Computed values

Within PET-MAD-S 1.6 (machine-learned potential), ordered Sn0.5Ge0.5S0.5Te0.5 [#8] is found to have a volume of 27.7 Å³/atom.
BiSb3Se6 [Cm] was studied in MACE-MPA-0+D3(BJ) (machine-learned potential), where its volume equals 26.7 Å³/atom.
In2Al3Sb5 [R3m] was studied in PET-OMat-S (machine-learned potential), where its volume equals 32.6 Å³/atom.
Within DFT-r2SCAN, ordered InP0.375As0.25Sb0.375 [#6] is found to have a volume of 29.8 Å³/atom.
Experimentally, Bi (R-3m) has a volume of 34.99 Å³/atom (4 K, diffraction). Within DFT-PBEsol, rhombohedral Bi [R-3m] is found to have a volume of 34.3 Å³/atom.
C8Hf6TaW [#139] was studied in DFT-r2SCAN, where its volume equals 12.0 Å³/atom.
Within DFT-PBE, O6SnSr2Zr [#12] is found to have a volume of 14.2 Å³/atom.
AlAsPTl [#156] was studied in PET-OMat-S+D3(BJ) (machine-learned potential), where its volume equals 24.9 Å³/atom.
When NiTe (P63/mmc) is measured, the volume is 18.15 Å³/atom (diffraction). Within DFT-r2SCAN, NiAs-type nickel monotelluride is found to have a volume of 18.3 Å³/atom.
Within PET-OMAD-S+D3(BJ) (machine-learned potential), Ge2I4LaY3 [#6] is found to have a volume of 30.4 Å³/atom.
Measurements on PdSn4 (Ccce) find a volume of 23.55 Å³/atom (diffraction). PdSn4 [#68] was studied in DFT-r2SCAN, where its volume equals 24.2 Å³/atom.
TaVCN [Cm] was studied in DFT-PBE, where its volume equals 10.2 Å³/atom.